First-principles data

formula, symmetry, functional, remark, formation energy [eV/atom], measured
SrCa₂Sn₄, Immm, r²SCAN, -, -0.63, -
HgSnSe, P3m1, PBEsol, -, -0.23, -
Ag₇Cu, Fmmm, PET-OMat-S (machine-learned potential), -, 0.04, -
Rb₆OSe₂, P3̄m1, MACE-MPA-0 (machine-learned potential), -, -1.02, -
LaCrO3, Imma, PBEsol, -, -2.85, "LaCrO3 (Pnma): formation enthalpy = -1536 kJ/mol (298.15 K, from solid-state cell emf measured at 875-1175 K)"
Ni₃CdAl₂, P4/mmm, LDA, doubtful: it includes the strain energy of another functional's geometry, -0.49, -
CoNi₃Au₂Sn₈, Pm, GAM, doubtful: it includes the strain energy of another functional's geometry, -0.05, -
B2 MnRh, -, r²SCAN, -, -0.43, -